Simulation summary

| Formula | Space group | System | expt. | Method | Remark | Result |
|---|---|---|---|---|---|---|
| rhombohedral Ir-Co compound IrCo | R-3m, rhombohedral | +2.4% uniaxial strain along [0001] | - | r2SCAN meta-GGA | - | density of states N(E) averaged over approximately EF ± 0.4 eV 1.101 states/eV per atom; largest local magnetic moment (spin contribution) 1.926 Bohr magnetons |
| monoclinic tin lead germanide Sn4PbGe3 | Pm, monoclinic | +0.75% shear strain between [010] and [001] | - | LAK | - | theoretical Eg 0.00 eV |
| rhombohedral Ag4SrAsSb | R3m, rhombohedral | -1.6% uniaxial strain along [0001] | - | PBE+D4 | - | theoretical Eg 0.00 eV |
| tetragonal platinum sulfide PtS | P42/mmc, tetragonal | +1.5% biaxial strain in the (001) plane | - | DFT (PBE) | without LO-TO splitting | top zone-centre optical mode 450 cm-1 |
| WSeTe | P-6m2 | +0.5% biaxial strain in the (0001) plane | - | rev-vdW-DF2 | without LO-TO splitting | top zone-centre optical mode 285 cm-1 |
| wurtzite MgTe | - | -3.6% biaxial strain in the (0001) plane | unstrained MgTe (P63mc): volume = 33.00 Å³/atom (diffraction) | DFT (PBEsol) | - | volume 32.1 Å^3/atom |
| GaAlP2 | Cm | +1% biaxial strain in the (010) plane | - | MACE-MPA-0 (machine-learned potential) | - | volume 21.2 Å^3/atom |
| rhombohedral magnesium iron oxide MgFeO2 | R-3m, rhombohedral | +3% uniaxial strain along [1-100], other dimensions held | - | DFT-LDA | - | density of states N(E) averaged over approximately EF ± 0.2 eV 0.467 states/eV per atom; ⟨vF⟩ 1.885 10⁵ m/s; DOS spin polarization near EF -99.99 %; largest local magnetic moment (spin contribution) 3.655 Bohr magnetons |
| HfZrTi2O8 | Cmm2 | - | - | DFT-LDA | - | hole conductivity effective mass (directional harmonic mean) 2.538 m₀ |
| rhombohedral CdPb4SeTe4 | R3m, rhombohedral | - | - | DFT (PBE) | - | hole conductivity effective mass (directional harmonic mean) 0.335 m₀ |
| 2H-MnBaO3 | P63/mmc, hexagonal | - | - | rev-vdW-DF2+U | not the ground state | net spin moment 0.60 μ_B/atom |
| tetragonal lanthanum ruthenium silicide LaRuSi | P4/nmm, tetragonal | -4.5% biaxial strain in the (001) plane | - | DFT (PBEsol) | - | density of states N(E) averaged over approximately EF ± 0.2 eV 0.863 states/eV per atom; energy relative to the unstrained structure 59.76 meV/atom; average of the two in-plane principal stresses (tension taken as positive) -8.782 GPa |
| monoclinic Ag-Cu-Au-Sn compound Ag2Cu3AuSn2 | Pm, monoclinic | - | - | DFT-LDA | - | volume 15.5 Å^3/atom |
| orthorhombic Ta-Ni-Al compound Ta3Ni2Al4 | C222, orthorhombic | - | - | EAM (force field) | without LO-TO splitting | top zone-centre optical mode 298 cm-1 |
| Li3Cd | Fm-3m | - | - | PBE+D4 | - | bulk elastic modulus 23 GPa |
| orthorhombic Fe-Co-Ni compound FeCoNi | Imm2, orthorhombic | -1% uniaxial strain along [100] | - | DFT (PBEsol) | - | density of states N(E) averaged over approximately EF ± 0.2 eV 1.121 states/eV per atom; ⟨vF⟩ 2.484 10⁵ m/s; DOS spin polarization near EF -64.79 %; largest local magnetic moment (spin contribution) 2.477 Bohr magnetons; energy relative to the unstrained structure 0.837 meV/atom; axial stress under uniaxial loading (tensile positive) -2.461 GPa |
| rhombohedral TaSiC2 | R3m, rhombohedral | - | - | r²SCAN+rVV10 | doubtful: it includes the strain energy of another functional's geometry | formation energy -0.01 eV/atom |
| rhombohedral scandium zinc aluminum oxide ScZnAlO4 | R3m, rhombohedral | -1% biaxial strain in the (0001) plane | - | DFT (PBEsol) | - | unit cell dimension a 3.186 angstrom; unit cell dimension c 25.49 angstrom; density ρ 4.476 g/cc; mean nearest-neighbor separation 1.922 angstrom; shortest Zn–neighbor distance in the first coordination shell 1.948 angstrom; longest center-to-vertex distance in the Zn coordination polyhedron 1.969 angstrom |
| rhombohedral lithium tungsten oxide Li6WO6 | R-3, rhombohedral | - | - | DFT (PBE) | without LO-TO splitting | top zone-centre optical mode 776 cm-1 |
| CsCl-type SiCo | Pm-3m | - | - | r2SCAN meta-GGA | doubtful | ⟨vF⟩ 2.577 10⁵ m/s |
| FeNi | P4/mmm | on the lattice of FePt | unstrained Fe0.5Ni0.5 (alloy, Fm-3m): ordered moment = 2.54 μB (single crystal, for Fe, 300 K, disordered, neutron scattering) | PW91 | - | density of states N(E) averaged over approximately EF ± 0.2 eV 0.844 states/eV per atom; ⟨vF⟩ 4.003 10⁵ m/s; DOS spin polarization near EF -59.66 %; largest local magnetic moment (spin contribution) 2.895 Bohr magnetons |
| Ru3AuAlB7 | Pm | - | - | DFT (PBEsol) | - | volume 10.1 Å^3/atom |
| monoclinic HgPb5STe5 | Cm, monoclinic | - | - | GLLB-SC | - | electron effective mass 0.33 m₀ |
| Ga2PAs | Pmn21 | - | Ga2PAs (alloy, F-43m): band gap = 2.0 eV (300 K) | GW (G0W0@PBE) | - | theoretical Eg 1.68 eV |
| MnRuCo2Pb2 | P-3m1 | +1.5% uniaxial strain along [1-100], other dimensions held | - | revPBE | - | density of states N(E) averaged over approximately EF ± 0.2 eV 0.576 states/eV per atom; DOS spin polarization near EF 14.32 %; largest local magnetic moment (spin contribution) 3.413 Bohr magnetons |
| rhombohedral ordered Sn0.5Ge0.5Se0.5Te0.5 | R3m, rhombohedral | +3.38% shear strain between [0001] and [1-100] | - | r2SCAN meta-GGA | - | theoretical Eg 0.43 eV |
| monoclinic ordered InTe0.25Se0.625S0.125 | Pm, monoclinic | - | - | PBE+D3(BJ) | - | mean bond length between the In site and its 4 nearest neighbours 2.721 angstrom |
| SbVS4 | P63/mmc | spins alternating (0001) planes | - | PBE+D3(BJ) | - | unit cell dimension a 3.401 angstrom; unit cell dimension c 23.19 angstrom; density ρ 4.302 g/cc; mean nearest-neighbor separation 2.509 angstrom |
| monoclinic copper indium tungsten oxide CuInW2O8 | P2, monoclinic | - | - | DFT (PBEsol) | - | formation energy -1.84 eV/atom |
| tetragonal ordered Ba0.5Sr0.5MoO3 | P4/mmm, tetragonal | -3.6% biaxial strain in the (001) plane | - | PET-OMat-S (machine-learned potential) | - | volume 13.3 Å^3/atom |
| tetragonal Co-Pt-Ni compound Co5Pt3Ni2 | P4/mmm, tetragonal | - | - | PET-OMat-S (machine-learned potential) | - | arithmetic mean of the Voigt and Reuss shear moduli 102.5 GPa; Young's modulus E in the Hill approximation 240.1 GPa; single-crystal elastic constant C11 301.5 GPa; single-crystal elastic constant C12 7.27 GPa; single-crystal elastic constant C13 74.08 GPa; single-crystal elastic constant C33 188.5 GPa |
| monoclinic cadmium zinc niobium selenide CdZnNb2Se7 | C2, monoclinic | - | - | DFT (PBE) | doubtful | electron effective mass 0.93 m₀ |